Within HSEsol, Cu2PdCl4 (C2/m) (no spin) is found to have a computed lowest direct bandgap of 2.60 eV and a mass per unit volume of 3.87 g cm⁻³. Within r²SCAN, Mn₃NiZnAl (P3m1) is found to have a mass per unit volume of 6.38 g cm⁻³, a cohesive energy per atom of 3.45 eV atom⁻¹ and a Fermi-level density of states of 0.242 per eV per atom. Ti₃Be₅ (P4/mmm) was studied in r²SCAN, where its V/N equals 11.5 Å^3/atom. LaZn₃As₃ (P6₃/mmc) was studied in r²SCAN, where its V/N equals 22.5 Å^3/atom. In experiments on LaZn3As3 (Pnma), the volume is 21.41 Å³/atom (296 K, diffraction). CsAg₂TaS₄ (I4̄2m) was studied in DD-r2SCANH with spin-orbit coupling, where its computed VBM–CBM gap equals 2.08 eV. Within GGA-PBE, Mo₉P (I4/mmm) is found to have a mass per unit volume of 8.62 g cm⁻³, an energy relative to competing phases of 830 meV atom⁻¹, a cohesive energy per atom of 5.34 eV atom⁻¹ and a Fermi-level density of states of 1.05 per eV per atom. Within HSE, ScSeI (P3m1) is found to have a computed VBM–CBM gap of 2.87 eV. NaLi₂AgO₂ (Ibam) was studied in r²SCAN, where its formation energy per atom equals -1.36 eV atom⁻¹. Cr(BF₄)F (C2) was studied in r2SCAN+U, where its formation energy per atom equals -2.92 eV atom⁻¹. GdCuZn (Imm2) was studied in GGA-PBE, where its bulk modulus B_0 equals 68 GPa. Na₂LiYF₆ (P2₁/c) was studied in r²SCAN, where its formation energy per atom equals -3.54 eV atom⁻¹. Within r²SCAN, La₄Ti₃O₁₂ (R3̄) is found to have a mass per unit volume of 6.32 g cm⁻³, an energy relative to competing phases of 9 meV atom⁻¹ and a cohesive energy per atom of 7.01 eV atom⁻¹. Hg₃WO₆ (P4₂/mnm) (spin-restricted) was studied in r²SCAN, where its mass per unit volume equals 10.23 g cm⁻³ and its cohesive energy per atom equals 3.73 eV atom⁻¹. lithium orthotellurate (R3̄) was studied in GGA-PBE, where its mass per unit volume equals 3.33 g cm⁻³, its energy relative to competing phases equals 58 meV atom⁻¹ and its cohesive energy per atom equals 4.11 eV atom⁻¹. ZrCd₃ (Pm3̄m) was studied in r²SCAN, where its shear modulus equals 26.6 GPa and its Young's modulus E equals 72 GPa. calcium sulfide (F4̄3m) was studied in r2SCAN+rVV10, where its V/N equals 30.7 Å^3/atom. Experimentally, CaS (Fm-3m) has a volume of 23.03 Å³/atom (diffraction). Within r²SCAN, LaBe2Si2 (I4/mmm) is found to have a shear modulus of 53.7 GPa and a Young's modulus E of 135 GPa. Within r²SCAN, PrMn2(AsO4)3 (C2/c) is found to have a V/N of 14.0 Å^3/atom. UMo8 (R-3) was studied in GGA-PBE, where its V/N equals 16.1 Å^3/atom. TlGeI3 (R3c) was studied in r²SCAN, where its V/N equals 42.9 Å^3/atom. Lu₂CCl₂ (P3̄m1) was studied in HSE, where its computed VBM–CBM gap equals 1.77 eV. Within r2SCAN+U, FeVO(AsO₄) (C2/c) is found to have a largest local moment of 3.48 Bohr magnetons, a saturation magnetization of 0.24 T and an E(lowest non-FM order) − E(FM) of -3 meV per magnetic atom. Within r2SCAN+rVV10, ScHfTaO₆ (P4₂nm) is found to have a magnetic moment of 0.00 μB per atom. Cs₂LiCrF₆ (Fm3̄m) was studied in r2SCAN+U, where its V/N equals 15.6 Å^3/atom.